CaNi₂SiAs (space group #107) by r²SCAN => enthalpy of formation -0.7 eV atom⁻¹
Rb2PbO2 (space group P-1) by DD-r2SCANH with spin-orbit coupling => excess of the smallest direct bandgap over the fundamental bandgap at the DD-r2SCANH level 0.00 eV
Na2HfSi2O7 (space group P-1), (110) surface by r²SCAN => surface energy σ 1.1 J/m²
CdGaAlTe4 (space group I-4) by r²SCAN => modulus of elasticity in shear 18 GPa, Young's modulus E 44 GPa
cesium manganese vanadium oxide (Cs₃Mn₃V₄O₁₆) (space group #2) by r2SCAN+DMFT at 600 K, paramagnetic => highest DMFT-calculated instantaneous local moment along the quantization axis 3.93 μB, largest screened local moment along one axis from paramagnetic DMFT 3.84 μB, paramagnetic DFT+DMFT gap 1.23 eV
strontium indate (space group #62) by HSE06 => calculated Eg^dir 3.59 eV [experimental value: band gap 3.6 eV (tunnel structure)]
Sc₂PtSn intermetallic (space group #11) by r2SCAN+rVV10, harmonic => r2SCAN wavenumber of the lowest Γ-point optical phonon (negative when imaginary) 74 cm⁻¹, highest q = 0 phonon frequency from the analytic part of the r2SCAN dynamical matrix 266 cm⁻¹, lowest cell-doubling phonon frequency (r2SCAN, negative if imaginary) 43 cm⁻¹, most negative vibrational frequency with the r2SCAN meta-GGA (0 if all frequencies are real) 0 cm⁻¹, highest lattice vibrational frequency from the r2SCAN meta-GGA 288 cm⁻¹, mode-averaged phonon frequency ω_avg from the r2SCAN meta-GGA 153 cm⁻¹
Al₆C₃N₂ (space group #166), (0001) slab by r²SCAN => work function φ 3.6 eV
sinoite (disilicon dinitride oxide) by HSE06 => calculated band gap 6.6 eV
rhodium palladium arsenide (RhPdAs) (space group #129) by derived from the RPA on a second structure type (on r2SCAN's orbitals) => magnitude of the RPA total-energy difference relative to the half-Heusler phase 115 meV per atom
potassium zinc phosphide (KZnP) (space group #194) by r²SCAN => density 3.10 g cm⁻³, formation energy with respect to competing phases -105 meV per atom, atomization energy per atom 2.50 eV atom⁻¹
Co₈Pt₃ intermetallic (space group #12) by r²SCAN => density 13.06 g cm⁻³, formation energy with respect to competing phases 54 meV per atom, atomization energy per atom 5.05 eV atom⁻¹, electronic density of states at the Fermi level N(EF) 0.79 per eV per atom
cubic Laves phase LaAl2 (space group Fd-3m) by r²SCAN => density 4.76 g cm⁻³, formation energy with respect to competing phases -66 meV per atom, atomization energy per atom 4.25 eV atom⁻¹, electronic density of states at the Fermi level N(EF) 0.62 per eV per atom [experimental value: density 4.74 g/cm³ (X-ray density)]
Mo₂GaC MAX phase by PBEsol => magnetization M 0.0 μ_B/atom
cesium calcium bromide (Cs₂CaBr₄) (space group #139) by r2SCAN+rVV10 => magnetization M 0.0 μ_B/atom
murdochite-type Ni6MnO8 (space group Fm-3m), start: r²SCAN by DFT (r2SCAN) => band gap of the r2SCAN starting point for G0W0 1.91 eV
BeAl₂SiN₄ (space group #31) by r²SCAN => enthalpy of formation -1.5 eV atom⁻¹
rocksalt yttrium bismuthide by r2SCAN+D4 => density 7.90 g cm⁻³, formation energy with respect to competing phases -271 meV per atom, electronic density of states at the Fermi level N(EF) 0.11 per eV per atom
CdAlSbTe (space group #25) by r²SCAN => density 5.01 g cm⁻³, atomization energy per atom 2.72 eV atom⁻¹
Cs₂AsTe₃ (space group #14) by HSE06 => calculated Eg^dir 1.62 eV, density 4.47 g cm⁻³, formation energy with respect to competing phases 2 meV per atom
SrSiN₂ (space group #14) by r²SCAN => calculated band gap 3.4 eV [experimental value: optical gap 4.2 eV (roughly, at an unstated temperature)]
wurtzite aluminum nitride (space group #186) by HSE06 => enthalpy of formation -1.5 eV atom⁻¹ [experimental value: formation enthalpy -318 kJ/mol (hexagonal, 298 K)]
Co2Al9 (space group P21/c), (111) surface, no spin by r²SCAN => surface energy σ 1.4 J/m²
columbite-type NiV2O6 (space group Pbcn), (310) surface by r2SCAN+U => surface energy σ 0.8 J/m²
Fe₅SiB₂ (space group #140) by r²SCAN => bulk modulus 205 GPa
PbPr2Si2S8 (space group Cc) by r²SCAN => cell volume per atom 25 Å³/atom
Co4Pd3 (space group I4/mmm), (001) surface by r²SCAN => work function φ 4.8 eV
Au₂TiAl intermetallic (space group #59) by r²SCAN => density 11.82 g cm⁻³, atomization energy per atom 4.24 eV atom⁻¹, electronic density of states at the Fermi level N(EF) 0.399 per eV per atom
hafnium titanium germanide (Hf₂Ti₃Ge₄) (space group #14) by r²SCAN => cell volume per atom 17 Å³/atom
copper magnesium tin telluride (Cu₂MgSnTe₄) (space group #121) by r2SCAN+rVV10, from the elastic constants => vL (polycrystal) 3.72 km s⁻¹, S-wave velocity VS of the polycrystalline aggregate 1.88 km s⁻¹, Debye temperature (TD) derived from the elastic tensor 201 K
AgGa(SeO₄)₂ (space group #148), (0001) slab by r2SCAN+rVV10 => surface energy σ 0.3 J/m²
HfNb₂Mo intermetallic (space group #71), (1 1 2) slab by r²SCAN => surface energy σ 2.2 J/m²